compound; symmetry; experimental value; method; result
layered hexagonal MoMgN₂; -; -; derived from the RPA on formation and cohesion (on PBEsol's orbitals); random-phase approximation (RPA) formation energy E_f normalized per N atom -1.88 eV
NaBa₂NbO₆; No. 44; -; DFT-r2SCAN; net spin moment 0.00 μB per atom
MgBaSi; No. 62; MgBaSi (P4/nmm): volume 27.88 Å³/atom (diffraction); DFT-r2SCAN; cell volume per atom 27.9 Å³ per atom
Nb₃Hf₄Lu₃O₂₀; No. 2; -; r²SCANh; ΔHf -3.57 eV per atom